In experiments on SbO2 (Pna21), the band gap is 3.26 eV (powder, UV-vis absorption at room temperature). DFT (r2SCAN) predicts that beta-antimony dioxide has a calculated electronic band gap of 2.82 eV.
optB86b-vdW gives the mercury tin fluoride HgSn₇F₃₂ (P4/mmm, No. 123) a calculated electronic band gap of 0.41 eV.
hybrid DFT (HSE06) predicts that the rubidium sodium magnesium hydride RbNaMg₂H₆ (Fm3̄m, No. 225) has a calculated electronic band gap of 3.63 eV.
HSE06+D3 gives Be₂TeSe (P4̄m2, No. 115) a calculated electronic band gap of 2.50 eV.
DD-r2SCANH with spin-orbit coupling gives SrBeSi₂N₄ (P6̄2c, No. 190) a calculated electronic band gap of 5.04 eV.
r2SCAN+rVV10 gives LiAsO₃ (lithium metaarsenate) (C2/c, No. 15) a calculated electronic band gap of 4.03 eV.
hybrid DFT (HSE06) gives the scandium indium selenide ScInSe₂ (R3̄m, No. 166) a calculated electronic band gap of 0.54 eV.
hybrid DFT (HSE06) predicts that Mg₃PN (Pnma, No. 62) has a calculated electronic band gap of 2.37 eV.
DFT (r2SCAN) gives the Sc-Mg-Ni-Ag compound Sc₃MgNi₂Ag (P4/nmm, No. 129) a calculated electronic band gap of 0.00 eV.
DFT (PBE) gives Rh3Ir (Pnnm) a calculated electronic band gap of 0.00 eV.
hybrid DFT (HSE06) gives the sodium cadmium chloride Na₂Cd₃Cl₈ (R3̄m, No. 166) a calculated electronic band gap of 5.09 eV.
hybrid DFT (HSE06) gives the zinc beryllium oxide ZnBe₂O₃ (Cc, No. 9) a calculated electronic band gap of 5.52 eV.